DFT results

HfZr₃ in P6₃/mmc, no. 194, +1.6% equibiaxial strain in (0001) by BLYP → density of states within about 0.2 eV of the Fermi level 0.933 states/eV per atom
Ba2ZrTiO6 in Fm-3m by PBEsol → density 6.246 g/cm³, mean distance to the nearest neighbour 2.174 Å, lattice constant a 8.154 Å, mean distance from the Ba site to its 3 nearest neighbours 2.883 Å
Na₃LiAl₄O₈ in C2, no. 5, same cell size and shape as LiCu₃Al₄O₈ by PBEsol → mean distance to the nearest neighbour 1.822 Å, mean distance from the Na site to its 2 nearest neighbours 2.114 Å
SrMn2As2 in P-3m1, -1% biaxial strain in the (0001) plane by r2SCAN (remark: not the ground state) → density of states within about 0.2 eV of the Fermi level 0.792 states/eV per atom, spin polarisation near the Fermi level -35.78 %, largest spin moment on one atom 3.160 μB; vs measured: unstrained SrMn2As2 (trigonal CaAl2Si2-type, P-3m1): ordered moment 3.6 μB (for Mn, neutron diffraction)